Simulation summary

Formula, Symmetry, Case, Theory, Cell volume per atom [Å³ per atom], experiment
ordered Cd0.625Hg0.375S, "P3m1, #156", -, r2SCAN, 25.7, -
Ta2TiSi2C5, P3m1, at 20 GPa, SevenNet-0 (machine-learned potential), 11.4, -
rubidium tantalum telluride (Rb3TaTe4), "I-43m, #217", +1.2% biaxial strain in the (001) plane, r2SCAN, 44.5, -
cesium lead tribromide (CsPbBr3), "P4/mbm, #127", -, HSE06, 41.3, "CsPbBr3 (Pnma): volume = 39.66 Å³/atom (293 K, diffraction)"
Ni-Ag-In-Bi compound Ni2Ag2In5Bi, "P3m1, #156", at 2 GPa, LDA, 19.7, -
Ru2CoNiAl4, P4mm, -, PET-OMat-S (machine-learned potential), 12.8, -
hafnium indium nitride (Hf3InN), "Pm-3m, #221", -, PBEsol, 17.2, -
Rh-Al compound Rh5Al3, "Cmmm, #65", -1% biaxial strain in the (010) plane, PBEsol, 13.3, -
tungsten zirconium selenide (WZrSe4), "Cmm2, #35", -, rev-vdW-DF2, 22.8, -
Zr-Pd-Zn compound ZrPd5Zn, "P4/mmm, #123", -, LDA, 15.3, -
theta-Al2Cu, "I4/mcm, #140", -, PBEsol, 14.5, volume = 14.96 Å³/atom (diffraction)
Sn5S2Se2Te, "C2/m, #12", -, PET-OMat-S (machine-learned potential), 27.7, -
Ba2Pd6GaAs, R-3m, -1% uniaxial strain along [0001], r2SCAN+rVV10, 21.5, -
niobium monoboride (NbB), "Pnma, #62", -, PET-OMat-S (machine-learned potential), 11.6, NbB (Cmcm): volume = 11.39 Å³/atom (diffraction)
rubidium calcium zinc sulfide (Rb2CaZn2S4), "C2/m, #12", -, SevenNet-0 (machine-learned potential), 25.9, -
GeSiCSn, "I2_12_12_1, #24", +1% uniaxial strain along [010], PET-MAD-S 1.6 (machine-learned potential), 18.0, -